First-principles data

| Formula | Symmetry | System | experiment | Functional | Result |
|---|---|---|---|---|---|
| Ti2TaAl9 | I4/mmm | interstitial H | - | DFT-r2SCAN | change in the cell's net magnetic moment due to a single hydrogen interstitial 0.00 μ_B |
| tetragonal AlLiO4Ti | P4_122 | - | - | DFT-r2SCAN | K_0 167 GPa |
| Ni2Pd4AgAu3 | Pmma | - | - | r²SCAN+rVV10 | theoretical density 13.92 g/cm³; formation energy with respect to competing phases 29 meV per atom; cohesive energy 4.28 eV/atom; density of states at the Fermi energy 0.49 per eV per atom |
| monoclinic Ga4O9Sc2 | C2/m | - | - | DFT-HSE06 | enthalpy of formation -2.55 eV/atom |
| orthorhombic Ge3Sc | Cmcm | - | - | DFT-r2SCAN | K_0 86 GPa |
| monoclinic BiNa2NbO6 | P2_1/c | neutral V_O | - | DFT-r2SCAN | change in net magnetic moment per vacancy 0.00 μ_B |
| monoclinic Hf15Li32N31Sc | Cm | - | - | DFT-r2SCAN | modulus of rigidity (G) 122 GPa; Young's modulus (Y) 283 GPa |
| monoclinic Cs2Hf2O6Pb | P2_1/c | - | - | DFT-r2SCAN | theoretical density 7.36 g/cm³; formation energy with respect to competing phases 63 meV per atom; cohesive energy 5.76 eV/atom |
| orthorhombic Fe6Ge6Hf | Immm | - | - | DFT-r2SCAN | theoretical density 8.77 g/cm³; formation energy with respect to competing phases 17 meV per atom; cohesive energy 4.59 eV/atom; density of states at the Fermi energy 0.39 per eV per atom |
| monoclinic O7P2V | P2_1/c | - | O7P2V (P21): volume = 12.38 Å³/atom (diffraction) | r²SCAN+U | volume per atom 14.7 A^3/atom |
| hexagonal PtY | P6_3/mmc | - | - | DFT-r2SCAN | magnetic moment per atom 0.00 μB per atom |
| monoclinic SSiTe | P2_1/c | - | - | r²SCAN+rVV10 | theoretical density 3.69 g/cm³; formation energy with respect to competing phases 17 meV per atom; cohesive energy 3.87 eV/atom |
| Pt4P | R-3m | - | - | DFT-r2SCAN | enthalpy of formation -0.17 eV/atom |
| tetragonal CdMg2Te3 | P4_2/mmc | - | - | r²SCAN+rVV10 | modulus of rigidity (G) 7 GPa; Young's modulus (Y) 19 GPa |
| GeSi38BC39As | P1 | - | - | DFT-r2SCAN | enthalpy of formation -0.25 eV/atom |
| KSr3N6 | P4/nmm | - | - | r²SCAN+rVV10 | K_0 34 GPa |
| monoclinic Cu2O4SnZn | P2/c | - | - | DFT-HSE06 | enthalpy of formation -1.18 eV/atom |
| monoclinic AsIn3Se3(10-1) surface | Pm | - | - | r²SCAN+rVV10 | surface energy 0.55 J m⁻² |
| Pd4Pt2Au3Bi | I4/mmm | - | - | r²SCAN+rVV10 | magnetic moment per atom 0.00 μB per atom |
| perovskite CuNdO3(110) surface | Pnma | - | - | DFT-r2SCAN | surface energy 1.58 J m⁻² |
| orthorhombic AgHgITe | Pmma | - | - | HSE06+D3 | volume per atom 31.5 A^3/atom |
| rhombohedral Rh3Si7Y | R-3c | - | - | DFT-r2SCAN | enthalpy of formation -0.70 eV/atom |
| tetragonal Ag2Re2TaTi2 | I4/mmm | - | - | DFT-r2SCAN | volume per atom 16.1 A^3/atom |
| monoclinic ordered Hf2.5Ti0.5C2 | C2/m | - | - | DFT-r2SCAN | theoretical density 11.42 g/cm³; formation energy with respect to competing phases 104 meV per atom; cohesive energy 7.52 eV/atom; density of states at the Fermi energy 0.52 per eV per atom |